First-principles data

We ran PBEsol on the (11-20) surface plane of trigonal Au4In3Sb3 (gold indium antimonide) (P3m1) (4.6 Å film) and found that its workfunction is 4.35 eV.

When a Mo-for-W substitution in hexagonal MnWN2 (manganese tungsten nitride) (P6_3/mmc) (1 in 8) is calculated with PBEsol, the substitutional energy is -0.21 eV.

We ran r2SCAN+D3(BJ) on trigonal ScBi3Sb2Te9 (P3m1) and found that its unit cell dimension a is 4.307 Å and its lattice parameter c is 31.18 Å.

We ran HSEsol on Hg substituting for Zn (site 1 of 5) in MgZn5SeTe5 (P1) (1 in 10) and found that its computed largest energy gap near the Fermi level is 1.800 eV and its computed highest occupied to lowest unoccupied eigenvalue gap is 1.800 eV.

When orthorhombic SrSn2Se3 (strontium tin selenide) (Pmc2_1) is calculated with PBEsol, the E_f is -0.90 eV atom⁻¹.

When orthorhombic BaCu2Si (barium copper silicide) (Pmmn) is calculated with MACE-MPA-0 (machine-learned potential), the E_f is -0.26 eV atom⁻¹.

When cubic CoPTe (001) (P2_13) (8.6 Å film) is calculated with mTASK, the EA is 4.25 eV.

We ran r2SCAN+rVV10 on a neutral Se vacancy (site 5 of 5) in a sheet of TiSn4Se10 (30-atom cell, from the pure elements) and found that its formation energy E_f is 1.49 eV.

When the (101) surface plane of tetragonal Zr4ZnGa intermetallic (P4/mcc) (6.1 Å film) is calculated with HSE06, the computed energy band gap is 0.00 eV.

We ran PBEsol on a Ga substitutional in cubic Ni (Fm-3m) (1 in 27) and found that its DOS within ~0.4 eV of EF is 1.474 states/eV per atom, its spin polarisation near the Fermi level is -59.86 %, its total spin magnetic moment of the cell is 14.84 Bohr magnetons and its maximum atom-resolved spin moment is 0.644 Bohr magnetons.

When a Mg-for-Ti substitution in cubic TiRh7 intermetallic (Fm-3m) (1 in 4) is calculated with r2SCAN, the unit cell dimension a is 7.621 Å, the average distance from the dopant site to its 12 nearest neighbors is 2.725 Å and the volumetric strain based on volume per atom is 0.144 %.

When tetragonal ZrNi2Si2 (zirconium nickel silicide) (P4/nmm) is calculated with r2SCAN, the volume per atom is 13.5 Å³/atom. Experiment gives ZrNi2Si2 (I4/mmm) a volume of 13.61 Å³/atom (diffraction).

We ran r2SCAN on a Cl-for-Se substitution in tetragonal Al4C2SSe (I-4) (1 in 8) and found that its substitutional energy is 0.95 eV.

We ran vdW-DF3-opt1 on a Pd-for-Pt substitution in trigonal Pt2In3 intermetallic (P-3m1) (1 in 18) (remark: doubtful: it includes the strain energy of another functional's geometry) and found that its substitutional energy is -0.02 eV.

We ran LAK on SnGe2SiS8 (P2) and found that its computed energy band gap is 3.23 eV.

We ran HSE06 on a neutral Ti vacancy in triclinic ZrTi2V3C6 (zirconium titanium vanadium carbide) (P-1) (24-atom cell) and found that its DOS within ~0.4 eV of EF is 0.220 states/eV per atom.

We ran r2SCAN on the (010) surface of Sr3Cu2O5 (Immm) (3.9 Å film) and found that its ionization potential is 3.57 eV.

When a sheet of ZrTi3Te8 (R-3m) (1 layer) is calculated with LDA, the cleaving energy is 0.23 J/m2.

When monoclinic FePt3Ni3 intermetallic (Cm) is calculated with r2SCAN, the volume per atom is 13.2 Å³/atom.

When Pb2Cd2Sn4Te3S5 (Cm) is calculated with r2SCAN (remark: doubtful: it includes the strain energy of another functional's geometry), the alloy formation enthalpy from the Imma parent compounds PbCdSn2Te4 and PbCdSn2S4 is 12.98 meV/atom.

We ran r2SCAN on the (11-20) surface plane of hexagonal InVSe2 (indium vanadium selenide) (P-6m2) (4.9 Å film) and found that its specific surface energy is 0.72 J/m2.

We ran r2SCAN on a neutral Au vacancy in cubic CaLaAuCu intermetallic (F-43m) (32-atom cell) and found that its DOS within ~0.4 eV of EF is 0.673 states/eV per atom.

When Rh substituting for S in InS (Pnnm) (1 in 16) is calculated with vdW-DF, the computed largest energy gap near the Fermi level is 1.059 eV and the computed highest occupied to lowest unoccupied eigenvalue gap is 0.000 eV. In experiments on undoped InS (β, orthorhombic, Pnnm), the band gap is 2.07 eV (indirect).

When monoclinic Fe2P2O7 (010) (C2/m) (8.0 Å film) is calculated with r2SCAN (remark: doubtful: the cells may differ in a second way, such as a distortion that only some of them made, so their differences needn't come from the stated change), the computed energy band gap is 0.84 eV.

When a W-for-Y substitution in fergusonite YVO4 (1 in 4) is calculated with LDA+U, the total spin magnetic moment of the cell is 3 Bohr magnetons and the maximum atom-resolved spin moment is 1.058 Bohr magnetons.

When the (101) surface of Hf4GeSi (P4/mcc) (10.2 Å film) is calculated with TM, the computed energy band gap is 0.00 eV.

We ran HSE06 on a neutral Se vacancy (site 6 of 6) in monoclinic ordered CdS0.25Se0.75 (Pm) (32-atom cell) and found that its computed largest energy gap near the Fermi level is 1.754 eV and its computed highest occupied to lowest unoccupied eigenvalue gap is 1.754 eV.

When a neutral vanadium vacancy in tetragonal SrVNiAs2 (strontium vanadium nickel arsenide) (I-4m2) (25-atom cell) is calculated with r2SCAN, the DOS within ~0.4 eV of EF is 0.489 states/eV per atom, the spin polarisation near the Fermi level is 4.17 %, the total spin magnetic moment of the cell is 3.584 Bohr magnetons and the maximum atom-resolved spin moment is 1.185 Bohr magnetons.

We ran PBEsol on Ag3Te (Pm-3m) and found that its volume per atom is 19.1 Å³/atom.

We ran r2SCAN on a sheet of Tl2HfSe3 (P21/m) (1 layer) and found that its ionization potential is 4.23 eV.

When the (010) surface plane of orthorhombic YWN3 (yttrium tungsten nitride) (Ama2) (14.5 Å film) is calculated with optPBE-vdW (remark: doubtful: it includes the strain energy of another functional's geometry), the specific surface energy is 1.18 J/m2.

When the neutral P self-interstitial in monoclinic Ga2AlNP2 (Cm) (36-atom cell) is calculated with r2SCAN, the computed largest energy gap near the Fermi level is 0.348 eV and the computed highest occupied to lowest unoccupied eigenvalue gap is 0.000 eV.